First-principles data

compound & symmetry & case & theory & remark & result & experiment \\
\hline
half-Heusler HfPdSn & - & neutral antisite Pd on the Sn sublattice, 24-site supercell, all Δμ = 0 relative to the elemental phases & DFT-r2SCAN & - & defect formation enthalpy ΔH$_{f}$ 2.22 eV & - \\
Ti & P6/mmm, #191 & (10$\bar{1}$0) surface, 14.5 Å thick film & rev-vdW-DF2 & - & vacuum work function 3.58 eV & Ti (P63/mmc): work function = 4.33 eV (clean surface in vacuum) \\
BaAl4 & - & (100) film, about 9 Å thick & r²SCAN+D3(BJ) & - & D(E) averaged from about 0.2 eV below to about 0.2 eV above E$_{F}$ 0.453 states/eV per atom & - \\
TlBiSeTe & R3m, #160 & - & optB88-vdW & doubtful: the gap is so narrow that the bands may be inverted & conduction-band effective mass 0.10 m0 & - \\
Si$_{3}$CGe$_{2}$ & P3m1, #156 & (11$\bar{2}$0) surface, 3.6 Å thick film & DFT-PBEsol & - & ionization potential 4.94 eV & - \\
WSeTe & P-6m2 & As substituting for Se, 1 in 8 & rev-vdW-DF2 & - & lattice parameter a 3.426 Å; unit-cell edge length c 13.40 Å; average distance from the dopant site to its 3 nearest neighbors 2.559 Å; relative change in mean atomic volume -0.917 % & - \\
TiSn$_{2}$S$_{4}$Se$_{2}$ & P3m1, #156 & - & DFT-HSE06 & - & theoretical widest band gap in the vicinity of the Fermi level 0.898 eV; theoretical ε(lowest unoccupied) − ε(highest occupied) 0.898 eV & - \\
titanium zirconium oxide (TiZrO$_{4}$) & P4/nbm, #125 & - & DFT-PBEsol & - & formation energy -3.32 eV atom⁻¹ & TiZrO4 (alloy, Pbcn): formation enthalpy = -2024 kJ/mol (298 K, oxide-melt solution calorimetry) \\